{"compound": "zinc-blende GaN", "space_group": "F-43m", "system": "(110) surface, 6.4 Å film", "observed": "GaN (wurtzite, P63mc): electron affinity = 4.1 eV (298 K)", "method": "PBE0@PBE", "electron affinity [eV]": 3.70}
{"compound": "corundum-type In2O3", "space_group": "R-3c", "system": "(0001) surface, 7.3 Å film", "observed": "In2O3 (Ia-3): electron affinity = 4.5 eV", "method": "GGA-PBE", "electron affinity [eV]": 5.26}
{"compound": "zinc-blende GaP", "space_group": "F-43m", "system": "(110) surface, 13.5 Å film", "observed": "electron affinity = 3.74 eV ((110) face, photoemission ionisation energy less the band gap)", "method": "PBE+D3(BJ)", "electron affinity [eV]": 4.37}
{"compound": "monoclinic Ge2Sb2Te5 (010)", "space_group": "Cm", "system": "12.2 Å film", "method": "GGA-PBEsol", "electron affinity [eV]": 3.99}